Simulation summary

Au<sub>2</sub>ZrTe<sub>3</sub> (space group C2/m) | r2SCAN+rVV10 shifted to the HSE06 gap | refractive index extrapolated to infinite wavelength: 3.94 | ε<sub>∞</sub>: 15.5 | optical constant n at 589 nm: 4.10 | long-wavelength Δn: 0.292 | birefringence value (Δn) at λ = 589 nm: 0.382 | absorption threshold for vertical transitions at α = 1 μm⁻¹: 0.77 eV
LaCeO2Br2 (space group P4mm) | DFT-HSE06 | computed minimum vertical gap between the valence and conduction bands: 3.54 eV
Rb<sub>3</sub>BiPu<sub>3</sub>S<sub>8</sub> (space group R-3m) | DFT-HSE06 | computed single-spin-channel band gap: 3.39 eV
SiSeS (space group C2/m) | DFT-HSE06 | computed E<sub>g</sub>: 3.15 eV
Dy<sub>2</sub>B<sub>4</sub>C (space group Immm) | DFT-r2SCAN | atomic volume: 11.6 A^3/atom
SnSb<sub>2</sub>Te<sub>4</sub> (space group R-3m) | GW (G₀W₀@r2SCAN) | computed E<sub>g</sub>: 0.48 eV
Ba4Ru3O10 (space group I4/mmm) | DFT-r2SCAN | d ln μ/d ln V of the magnetic moment μ: 0.50 | bulk modulus: 144 GPa [measured: Ba4Ru3O10 (Cmce): bulk modulus = 113.3 GPa (X-ray diffraction to 5.4 GPa)]
SrRhZn (space group P4/nmm) | DFT-r2SCAN | ρλ along the worst axis: 30.2 ×10⁻¹⁶ Ω m²
Rh<sub>4</sub>Pt<sub>4</sub>In (space group I4/mmm) | DFT-r2SCAN | computed E<sub>g</sub>: 0.00 eV
AgC<sub>2</sub>S<sub>2</sub>O<sub>6</sub>F<sub>6</sub> (space group P-1) | r2SCAN+rVV10 | stiffness matrix element C<sub>24</sub>: 1.9 GPa | stiffness matrix element C<sub>25</sub>: -0.5 GPa | stiffness matrix element C<sub>26</sub>: 0.1 GPa | stiffness matrix element C<sub>34</sub>: -1.7 GPa | stiffness matrix element C<sub>35</sub>: 2.2 GPa | stiffness matrix element C<sub>36</sub>: 0.1 GPa
TlLaW<sub>2</sub>O<sub>8</sub> (space group C2/m) | DFT-r2SCAN | main component V<sub>zz</sub> of the EFG tensor at Tl: -9.16 ×10²¹ V/m² | electric field gradient asymmetry η at the thallium nucleus: 0.39 | main component V<sub>zz</sub> of the EFG tensor at La: 6.08 ×10²¹ V/m² | electric field gradient asymmetry η at the lanthanum nucleus: 0.93 | La quadrupolar coupling magnitude: 30.3 MHz | highest zero-field quadrupole resonance frequency of the La nuclei: 5.89 MHz
Y<sub>4</sub>CTe (space group C2/c) | DFT-r2SCAN | computed E<sub>g</sub>: 0.00 eV
Ca<sub>2</sub>Ni<sub>4</sub>InSn<sub>3</sub> (space group P-4m2) | DFT-r2SCAN | average Bader volume of Ca: 14.4 Å³ | average Bader volume of Ni: 17.9 Å³ | average Bader volume of In: 22.1 Å³ | average Bader volume of Sn: 24.8 Å³
CaLaSn<sub>2</sub> (space group Amm2) | DFT-r2SCAN | real permittivity ε′ at 633 nm: 6.7 | ε<sub>2</sub> at 633 nm: 16
CaAg<sub>10</sub>Ga<sub>2</sub> (space group Fmmm) | DFT-r2SCAN | shortest Ag–Ag bond length: 2.67 Å | shortest Ga–Ga bond length: 2.67 Å | Ag–Ga nearest-neighbor distance: 2.70 Å | Ca–Ag nearest-neighbor distance: 3.32 Å
Y2Au3Sn2 (space group R-3m) | DFT-r2SCAN | ħω_p: 3.41 eV | root-mean-square Fermi velocity: 5.41 ×10⁵ m/s | resistivity–mean free path product (ρλ): 24.1 ×10⁻¹⁶ Ω m² | lowest plasma frequency ω<sub>p</sub>: 2.64 eV | plasma frequency along the direction where it is highest: 3.73 eV | ρ × λ (best axis): 20.2 ×10⁻¹⁶ Ω m²
KGdW2O8 (space group C2/c) | DFT-r2SCAN | computed dE_g^dir/d ln V: 0.97 eV | d ln μ/d ln V of the magnetic moment μ: 0.01 | bulk modulus: 97.9 GPa
CuAu<sub>3</sub>Al (space group Cmcm) | DFT-r2SCAN | bulk modulus: 150 GPa
Sr4Al6O12Se (space group I-43m) | DFT-r2SCAN | energy above the convex hull: 2 meV/atom | E<sub>coh</sub> per atom: 6.08 eV/atom | density: 3.21 g cm⁻³
ScTiIr<sub>2</sub> (space group P4/mmm) | DFT-r2SCAN | average interband ε₂ between 800 and 2500 nm: 27
Na<sub>3</sub>Ba<sub>7</sub>Pt<sub>2</sub> (space group Cmmm) | DFT-r2SCAN | E<sub>form</sub>: -0.38 eV/atom
LaAg<sub>4</sub>Ga<sub>8</sub> (space group I4/mmm) | DFT-r2SCAN | real permittivity ε′ at 633 nm: -19 | ε<sub>2</sub> at 633 nm: 26
LuMgAu<sub>2</sub> (space group Fm-3m) | DFT-r2SCAN | average QTAIM charge of Lu: 1.74 e | average QTAIM charge of Mg: 1.58 e | average QTAIM charge of Au: -1.66 e
LaIr (space group P63/mmc) | DFT-r2SCAN | reflectance (λ = 450 nm): 46 % | reflectance (λ = 550 nm): 47 % | reflectance (λ = 633 nm): 43 % | reflectance (λ = 650 nm): 42 %
BaYF<sub>5</sub> (space group C2/c) | DFT-r2SCAN | energy above the convex hull: 144 meV/atom | E<sub>coh</sub> per atom: 5.76 eV/atom | density: 3.58 g cm⁻³
Lu<sub>2</sub>CoGa<sub>3</sub> (space group P-3m1) | DFT-r2SCAN | total magnetic moment per atom: 0.00 μ_B/atom
Hf<sub>2</sub>NiSb (space group P2<sub>1</sub>/m) | DFT-r2SCAN | total magnetic moment per atom: 0.06 μ_B/atom
Ga(SeH)Se (space group Pna2<sub>1</sub>) | DFT-r2SCAN | H–Se nearest-neighbor distance: 1.48 Å | Ga–Se nearest-neighbor distance: 2.34 Å
Si<sub>64</sub>F (space group P-43m) | DFT-r2SCAN | average QTAIM charge of Si: 0.01 e | average QTAIM charge of F: -0.85 e
Cr4TiSe8 (space group P-3m1) | DFT-r2SCAN | Cr–Se nearest-neighbor distance: 2.48 Å | Ti–Se nearest-neighbor distance: 2.57 Å
C<sub>12</sub>H<sub>10</sub>CuN<sub>6</sub>O<sub>3</sub> (space group P-1) | r2SCAN+rVV10 | atomic volume: 9.5 A^3/atom
ordered PdGa<sub>0.75</sub>Al<sub>0.25</sub> (space group R3) | DFT-r2SCAN | imaginary part of the interband dielectric function at 0.5 eV: 32 | imaginary part of the interband dielectric function at 0.75 eV: 46 | imaginary part of the interband dielectric function at 1 eV: 29 | imaginary part of the interband dielectric function at 1.25 eV: 23 | imaginary part of the interband dielectric function at 1.5 eV: 21 | imaginary part of the interband dielectric function at 2 eV: 24